At the DFT (LDA) level, Ti2Ni in I4/mmm shows a volume of 13.6 Å³/atom. When Ti2Ni (Fd-3m) is measured, the volume is 14.94 Å³/atom (diffraction).
At the DFT-PBEsol level, NaO₃ in P2₁ (at 20 GPa) (remark: doubtful: the cell's symmetry or starting geometry may have kept it from a lower structure) shows a volume of 9.1 Å³/atom. Measurements on NaO3 (Imm2) at ambient pressure find a volume of 13.33 Å³/atom (diffraction).
At the PET-OMat-S (machine-learned potential) level, In₄AuNi in P4/mmm shows a volume of 22.3 Å³/atom.
According to r²SCANh, NaCu2PSe2S2 in Fmm2 has a volume of 20.4 Å³/atom.
According to PBEsol+D3(BJ)-ATM, AlIrHfMg in F4̄3m has a volume of 15.7 Å³/atom.
At the DFT (LDA) level, Rb2Ga2SiGe in P-6m2 (+3% biaxial strain in the (0001) plane) shows a volume of 29.4 Å³/atom.
According to HISS, PtTa in P4/mmm has a volume of 15.9 Å³/atom.
At the TM level, GaW₂ in I4/mcm shows a volume of 15.2 Å³/atom.
At the DFT (r2SCAN) level, PdAuAgSn2 in P3m1 shows a volume of 20.6 Å³/atom.
At the DFT-PBEsol level, SrRa₄O₅ in I4/m shows a volume of 21.5 Å³/atom.
At the HISS level, MoTiN in P4/nmm shows a volume of 11.5 Å³/atom.
According to DFT-PBEsol, NbMo4Pt2Ru in P-4m2 has a volume of 15.3 Å³/atom.
According to DFT (LDA), ordered KRbSe₀.₅Te₀.₅ in R3m has a volume of 40.8 Å³/atom.
According to DFT-PBEsol, AlBN2 in R3m (at 20 GPa) has a volume of 7.6 Å³/atom.
At the r²SCAN+rVV10 level, RhBr₃ in C2/m shows a volume of 25.8 Å³/atom.
At the DFT (r2SCAN) level, Cd₂RaSb₂ in P3̄m1 (at 2 GPa) shows a volume of 32.6 Å³/atom.